Crystal; Symmetry; System; Method; Remark; Result; experimental value
Nb6CN2(10-10) slab; P-31m, #162; 13.8 Å film; r²SCAN; -; electronic density of states near the Fermi level (within about 0.2 eV) 0.573 states/eV per atom; -
Pt3Au; P4/mmm; -; GGA-PBEsol; -; "electronic density of states near the Fermi level (within about 0.2 eV) 1.409 states/eV per atom; mean Fermi velocity ⟨v_F⟩ 3.364 10⁵ m/s"; -
ZrCoCu2; I4/mmm, #139; -; MS0; -; "electronic density of states near the Fermi level (within about 0.2 eV) 0.350 states/eV per atom; mean Fermi velocity ⟨v_F⟩ 4.450 10⁵ m/s"; -
Au2In; -; film with its surfaces parallel to the (101) planes, about 9 Å thick, with Bi for the outermost In; r²SCAN; -; electronic density of states near the Fermi level (within about 0.2 eV) 0.371 states/eV per atom; -
Ti3Cu4Al2(11-20) slab; P-3m1, #164; 4.2 Å film; HSE06; -; "electronic density of states near the Fermi level (within about 0.2 eV) 0.274 states/eV per atom; spin polarization near the Fermi level -7.58 %; largest local spin magnetic moment μ_spin 1.030 Bohr magnetons"; -
FeCoPtNi(100) slab; I-4m2, #119; 7.3 Å film; r²SCAN; -; "electronic density of states near the Fermi level (within about 0.2 eV) 0.789 states/eV per atom; spin polarization near the Fermi level -65.24 %; largest local spin magnetic moment μ_spin 3.286 Bohr magnetons"; -
VCoAs(001) slab; Pnma, #62; 13.7 Å film; GGA-PBEsol; doubtful; "electronic density of states near the Fermi level (within about 0.2 eV) 0.869 states/eV per atom; spin polarization near the Fermi level -12.17 %; largest local spin magnetic moment μ_spin 1.172 Bohr magnetons"; -
SrPd2Al(10-10) slab; P6_3/mmc, #194; 7.5 Å film; GAM; -; electronic density of states near the Fermi level (within about 0.2 eV) 0.451 states/eV per atom; -
CaCuBi; P6_3mc, #186; -; r²SCAN; doubtful: it relaxed to a cell whose proportions differ from the given one's by over 8%; "electronic density of states near the Fermi level (within about 0.2 eV) 0.075 states/eV per atom; G_VRH 30.34 GPa; VRH Young's modulus 73.58 GPa; C11 125.1 GPa; C12 47.02 GPa; C13 18.59 GPa"; -
BaFeRhP2(100) slab; I-4m2, #119; 7.7 Å film; r²SCAN; -; "electronic density of states near the Fermi level (within about 0.2 eV) 0.444 states/eV per atom; spin polarization near the Fermi level 3.28 %; largest local spin magnetic moment μ_spin 2.264 Bohr magnetons"; -
Mn3N2; R-3c; -; LDA; -; "electronic density of states near the Fermi level (within about 0.2 eV) 1.030 states/eV per atom; spin polarization near the Fermi level -41.30 %; largest local spin magnetic moment μ_spin 1.699 Bohr magnetons"; Mn3N2 (I4/mmm): ordered moment 3.4 μB (for Mn, 11 K, neutron powder diffraction)
Au4In2Sb(11-20) slab; R-3m, #166; 5.4 Å film; GGA-PBEsol; doubtful; electronic density of states near the Fermi level (within about 0.2 eV) 0.376 states/eV per atom; -
LaIrSn3(100) slab; I4mm, #107; 4.8 Å film; HSE12s; -; electronic density of states near the Fermi level (within about 0.2 eV) 0.700 states/eV per atom; -
MnGeS4; C2/m; -; r²SCAN; -; "electronic density of states near the Fermi level (within about 0.2 eV) 0.117 states/eV per atom; spin polarization near the Fermi level 15.88 %; largest local spin magnetic moment μ_spin 3.115 Bohr magnetons"; -
CsCl-type DyAl(110) slab; -; 10.1 Å film; PBEsol+U; doubtful: the cells may be in different spin or electronic states, so their differences needn't come from the stated change; "electronic density of states near the Fermi level (within about 0.2 eV) 0.613 states/eV per atom; spin polarization near the Fermi level 29.01 %; largest local spin magnetic moment μ_spin 5.040 Bohr magnetons"; -
HfTiNiSi3; Amm2; (010) surface, 5.6 Å film; mBEEF; -; electronic density of states near the Fermi level (within about 0.2 eV) 0.880 states/eV per atom; -
TaPt(110) slab; Pmma, #51; 9.5 Å film; HSE06; -; electronic density of states near the Fermi level (within about 0.2 eV) 0.713 states/eV per atom; -
ScPtNiGa(11-20) slab; P-6m2, #187; 10.4 Å film; HSE06; -; electronic density of states near the Fermi level (within about 0.2 eV) 0.449 states/eV per atom; -
Sc2C(10-10) slab; P-3m1, #164; 11.4 Å film; LDA; -; electronic density of states near the Fermi level (within about 0.2 eV) 1.086 states/eV per atom; -
Pd2Cu7(10-10) slab; P-31m, #162; 7.8 Å film; HSE06; -; electronic density of states near the Fermi level (within about 0.2 eV) 0.245 states/eV per atom; -
BaYPt2P2; P-3m1; -; GGA-PBEsol; -; "electronic density of states near the Fermi level (within about 0.2 eV) 0.268 states/eV per atom; G_VRH 43.98 GPa; VRH Young's modulus 116.1 GPa; C11 203.0 GPa; C12 115.2 GPa; C13 60.96 GPa"; -
RhPtGe2(010) slab; Pmn2_1, #31; 5.5 Å film; HSE03; -; electronic density of states near the Fermi level (within about 0.2 eV) 0.474 states/eV per atom; -
SrMgPd2(11-20) slab; R-3m, #166; 4.5 Å film; N12; -; electronic density of states near the Fermi level (within about 0.2 eV) 0.574 states/eV per atom; -
Rh3Zn2Sb(11-20) slab; P-3m1, #164; 4.3 Å film; HSE06; -; electronic density of states near the Fermi level (within about 0.2 eV) 0.446 states/eV per atom; -